First-principles data

## Rb2AuCl (space group R-3m, no. 166)
SG4 results
computed band-gap energy: 2.74 eV

## BaPtCuZn (space group R3m, no. 160)
r2SCAN+SOC results
remark: doubtful
⟨vF⟩: 4.767 10⁵ m/s

## CaCd2P2 (space group P-3m1, no. 164)
PBEsol results
V/N: 21.7 Å3/atom
experimental value: volume 22.28 Å³/atom (diffraction)

## NbTaCo (space group Imma)
HSE06 results
V/N: 15.5 Å3/atom

## K2BaMgP2 (space group P-4m2, no. 115)
PBEsol results
formation energy from the elements: -0.52 eV per atom

## In2Al3As5 (space group I-4m2, no. 119)
r2SCAN results
ε(0): 11.9

## ScAg2Si2 (space group I4/mmm, no. 139)
PET-OMat-S (machine-learned potential) results
isotropic shear modulus μ (Hill approximation): 37.09 GPa
Hill-averaged Young's modulus: 99.02 GPa
C11: 135.4 GPa
C12: 77.39 GPa
C13: 78.20 GPa
C33: 166.1 GPa

## YFe2GeSi (space group I4mm), +1.5% biaxial strain in the (001) plane, other dimensions held
HSE06 results
remark: doubtful
frequency of the lowest Γ-point optical mode (negative values denote imaginary frequencies): 137.9 cm⁻¹

## AgAlS2 (space group P3m1)
PBEsol results
frequency of the lowest Γ-point optical mode (negative values denote imaginary frequencies): 48.12 cm⁻¹

## Ta4CoSi (space group I422, no. 97), [110] axis strained uniaxially by -1.6%
PET-OMat-S (machine-learned potential) results
E_strain: 3.148 meV/atom
uniaxial stress σ (positive in tension): -3.966 GPa

## body-centered cubic V, initial space group R-3m
HSE06 results
computed band-gap energy: 0.00 eV
experimental value: band gap 0 eV (a metal, no gap)

## RbMgTlF4 (space group I4mm, no. 107)
HSE06 results
computed minimum direct band gap: 5.351 eV